Simulation summary

We ran rMS-RPBEl on Mg4STe3 (R3m, no. 160) and found that its V/N is 31.9 Å³/atom.
When Co3Al4 (I4/mmm, no. 139) (-0.75% (001) biaxial strain) is calculated with DFT-r2SCAN (remark: doubtful), the V/N is 12.5 Å³/atom.
We ran DFT-r2SCAN on Ca4Ag3Ge (R-3m, no. 166) (at p = 3 GPa) and found that its V/N is 23.2 Å³/atom.
We ran DFT-r2SCAN on YbFe2Ge2 (I4/mmm) (no spin) (remark: doubtful) and found that its V/N is 15.8 Å³/atom.
When LiHgPS4 (I-4) is calculated with PET-MAD-S 1.6+D3(BJ) (machine-learned potential), the V/N is 23.0 Å³/atom.
When Hg2BeSeTe2 (P3m1, no. 156) is calculated with DFT-r2SCAN, the V/N is 29.3 Å³/atom.
When Rb3KCu2Sb2 (Pm, no. 6) (under uniaxial strain of -1.2% in the [100] direction) is calculated with PET-OMAD-S (machine-learned potential), the V/N is 33.8 Å³/atom.
We ran PET-OMat-S (machine-learned potential) on NiO (nickel oxide) (I4/m, no. 87) (remark: doubtful: it relaxed to a cell whose proportions differ from the given one's by over 8%) and found that its V/N is 12.5 Å³/atom. Experimentally, NiO (Fm-3m) has a volume of 9.11 Å³/atom (diffraction).